Q: What does PBE give for Sn2GeSi5 in Pmm2?
A: The bulk modulus is 66 GPa.

Q: What does PBEsol give for Ba2AgO6I in Fm-3m (remark: doubtful)?
A: The shear modulus (Hill average) is 34.03 GPa, the Young's modulus (Hill average) is 91.97 GPa, the elastic constant C11 is 143.4 GPa, the elastic constant C12 is 82.90 GPa, the elastic constant C44 is 36.81 GPa and the Poisson's ratio (Hill average) is 0.351.

Q: What does PET-OMAD-S (machine-learned potential) give for NiTa₂ in Fm3̄m (uniaxially strained by -0.8% along [001])?
A: The energy relative to the unstrained cell is 0.233 meV/atom and the uniaxial stress, positive in tension is -0.528 GPa.

Q: What does LDA give for RhCo in P6̄m2 (remark: doubtful)?
A: The volume is 12 Å³/atom.

Q: What does PET-MAD-S 1.6 (machine-learned potential) give for MoRu in P6̄m2 (+0.8% isotropic strain within the (0001) plane)?
A: The volume is 15 Å³/atom.

Task: estimate the PBEsol result for HfNi₂ in Fd3̄m (in the HfZn₂ lattice).
Answer: net magnetic moment 0.0 μB/atom

Task: estimate the PBEsol result for ordered AlP₀.₅As₀.₅ in R3m.
Answer: lowest optical phonon at the zone centre (negative if imaginary) 85.16 cm⁻¹, mean electronic relative permittivity 8.905, long-wavelength refractive index (mean over directions) 2.984 and birefringence (extraordinary less ordinary index) -0.002

Q: What does MS2 give for NbP in I4₁md (-1% isotropic strain within the (001) plane)?
A: The volume is 16 Å³/atom.

Q: What does SevenNet-l3i5 (machine-learned potential) give for LaZnSbSe in P4/nmm (remark: doubtful: it relaxed to a cell whose proportions differ from the given one's by over 8%)?
A: The lowest optical phonon at the zone centre (negative if imaginary) is 41.69 cm⁻¹.

Q: What does RPBE give for a sheet of TiSSe (+1.5% uniaxial strain in its plane, at right angles to a shortest lattice vector)?
A: The density of states within about 0.2 eV of the Fermi level is 0.176 states/eV per atom, the energy relative to the unstrained cell is 1.042 meV/atom and the uniaxial stress, positive in tension is 0.911 N/m.

Experimentally, MnO2 (P42/mnm) has an ordered moment of 2.34 μB (rutile, for Mn, neutron scattering).
Task: estimate the r2SCAN result for beta-MnO2 in P42/mnm.
Answer: largest spin moment on one atom 2.397 μB

Task: estimate the SevenNet-0 (machine-learned potential) result for TaSi₂C₃ in P3m1.
Answer: shear modulus (Hill average) 80.69 GPa, Young's modulus (Hill average) 214.2 GPa, elastic constant C11 331.6 GPa, elastic constant C12 143.9 GPa, elastic constant C13 132.4 GPa and elastic constant C33 382.2 GPa

Task: estimate the SevenNet-0 (machine-learned potential) result for Hf2Sn2S7Se in Cm (-2% biaxial strain in the (001) plane).
Answer: volume 23 Å³/atom

Task: estimate the r2SCAN result for BaPbRu₂O₆ in I4̄2m (remark: doubtful: it includes the strain energy of another functional's geometry).
Answer: formation energy -1.6 eV/atom

In experiments on SiP (Cmc21), the volume is 20.64 Å³/atom (293 K, diffraction).
Q: What does rVV10 give for SiP in C2/m?
A: The volume is 21 Å³/atom.

Q: What does PBE+D3 give for MgCdZn₂O₄ in I4/mmm?
A: The formation energy is -1.7 eV/atom.

Q: What does PBEsol give for ordered Ge₀.₄Si₀.₆C in P3m1 (under biaxial strain of +3% in the (0001) plane, other dimensions fixed)?
A: The calculated smallest direct gap is 3.042 eV.

Task: estimate the PBEsol result for Mo2AgTe4 in Fd-3m.
Answer: density of states within about 0.4 eV of the Fermi level 0.674 states/eV per atom, spin polarisation near the Fermi level 24.28 % and largest spin moment on one atom 1.871 μB

Task: estimate the r2SCAN result for Li2TaNbO6 in R-3 (at 7.5 GPa) (remark: doubtful).
Answer: hole mass (harmonic mean over directions) 1.694 m_e

Q: What does PBE give for MgCdHf₂O₆ in R3 (strained +2.25% in shear between [0001] and [112̄0])?
A: The energy relative to the unstrained cell is 0.894 meV/atom and the shear stress is 0.966 GPa.

Q: What does MACE-MPA-0 (machine-learned potential) give for MgTiTa₂O₈ in P2 (remark: without LO-TO splitting)?
A: The highest zone-center phonon frequency is 830 cm-1.

Task: estimate the PBEsol result for ZnScGaO4 in R3m.
Answer: formation energy -2.4 eV/atom

Task: estimate the PBEsol result for CaZn₂ in P6/mmm (+2% isotropic strain within the (0001) plane).
Answer: density of states within about 0.2 eV of the Fermi level 0.661 states/eV per atom and mean Fermi velocity 5.678 10⁵ m/s

Q: What does PBE give for Cd4HgSSe4 in R3m?
A: The volume is 29 Å³/atom.

Experimentally, unstrained SiO2 (phase not stated) has a band gap of 9.0 eV (indirect).
Task: estimate the PBE0@PBE result for beta-tridymite SiO₂ (-2.4% isotropic strain within the (0001) plane).
Answer: calculated band gap 7.8 eV

Task: estimate the rev-vdW-DF2 result for ScGe2SbS5 in P3m1 (+1% biaxial strain in the (0001) plane).
Answer: energy relative to the unstrained cell 1.469 meV/atom and mean in-plane stress, positive in tension 1.179 GPa

Task: estimate the PET-MAD-S 1.6 (machine-learned potential) result for In₂Al₄NAs₅ in P3m1.
Answer: lowest optical phonon at the zone centre (negative if imaginary) 35.39 cm⁻¹

Task: estimate the r2SCAN result for Ga₂BiAlO₆ in Cm (remark: doubtful).
Answer: hole mass (harmonic mean over directions) 1.482 m_e

Q: What does HSE06 give for a free-standing 2D crystal of Sb₂S₃ (biaxially strained in plane by +2%)?
A: The calculated band gap is 2.0 eV.

Q: What does vdW-DF-cx give for CoAlNi in P3m1?
A: The volume is 12 Å³/atom.

Q: What does r2SCAN+rVV10 give for CaH₂ in Fm3̄m (remark: without LO-TO splitting)?
A: The highest zone-center phonon frequency is 980 cm-1.

As measured, TiO2 (anatase, I41/amd) has a hole mass of 0.8 m_e.
Task: estimate the LDA result for TiO₂-II.
Answer: hole mass (harmonic mean over directions) 1.435 m_e